## AuRuF7 in #14
r2SCAN+rVV10 results
volume: 14.3 Å³ per atom

## Ga3Te2 in #194
r2SCAN+rVV10 results
net magnetic moment: 0.00 μB per atom

## FeF3 (ferric fluoride) in #82
r2SCAN+U results
largest atomic moment: 3.91 μB
magnetisation: 0.00 T
lead of parallel spins over the best other order: -90 meV per magnetic atom
measured: FeF3 (Fd-3m): ordered moment 3.32 μB (for Fe, by neutron scattering); FeF3 (R-3c): saturation magnetisation 0.004 T (300 K)

## VWCr2 in #216
r²SCAN results
largest atomic moment: 1.95 μB
magnetisation: 0.00 T
size of the spin polarisation at Fermi level: 1 %
lead of parallel spins over the best other order: -33 meV per magnetic atom

## IrV2O7 in #205
HSE06+D3 results
calculated band gap: 0.87 eV

## TiSn3O5 in #14
r2SCAN+rVV10 results
calculated least direct gap: 1.57 eV

## Cu3Be2O5 in #115
r2SCAN+U results
shear modulus: 43 GPa
Young's modulus: 120 GPa

## ZnCr2ZrSe6 in Imma
r2SCAN+rVV10 results
volume: 22.2 Å³ per atom

## Ti3O4 in P42/mnm
r2SCAN+U results
calculated least direct gap: 0.78 eV

## WMo2O7 in #19
r2SCAN+rVV10 results
formation energy: -2.20 eV per atom

## CoSbO2(PO4) in #141
r2SCAN+U+rVV10 results
formation energy: -1.81 eV per atom

## Pd2S in P-421c
r2SCAN+rVV10 results
net magnetic moment: 0.00 μB per atom

## NaTlTa2O6 in #62
r2SCANh results
calculated band gap: 2.16 eV

## Fe2PdSn in P3m1
r²SCAN results
remark: the magnetic order is undecided
largest atomic moment: 3.09 μB
magnetisation: 0.99 T
size of the spin polarisation at Fermi level: 31 %
lead of parallel spins over the best other order: 0.0 meV per magnetic atom

## BaAgAs in P63/mmc
GLLB-SC results
calculated excess of the least direct gap over the band gap in GLLB-SC: 0.00 eV

## FeIn2Se3S in #7
r2SCAN+rVV10 results
remark: the magnetic order is undecided
net magnetic moment: 0.00 μB per atom

## Mo2MnRu3Zn2 in #224
r²SCAN results
bulk modulus: 225 GPa

## LaY2H6 in #123
HSE results
calculated band gap: 0.00 eV

## In7Si2 in #164
r²SCAN results
density: 6.16 g/cm³
cohesive energy: 2.90 eV/atom
states at Fermi level: 0.31 per eV per atom

## SrCaAu2As2 in #164
G0W0 from HSE06 with spin-orbit coupling results
inversion energy by G0W0 (negative if inverted): -0.93 eV
margin of the class by G0W0: 0.08 eV
lasting inversion energy by G0W0: -0.08 eV

## NiPd2Au in #123, u: 4.7, double counting: fixed, kelvin: 600
PBEsol+DMFT at 600 K with U = 4.7 eV and a fixed double counting results
magnetic ions' share of the states at the poorer edge of the gap by DMFT, taken as 0 if there is no gap or a wide band sets it: 0.00 %

## Cu5Co13O24 in I-4m2
r2SCAN+U results
density: 6.26 g/cm³
energy above competing phases: 5 meV/atom

## Au4MoTe4 in #11
r2SCAN+rVV10 results
volume: 24.3 Å³ per atom

## BeSi2O5 in #62
HSE results
calculated band gap: 6.77 eV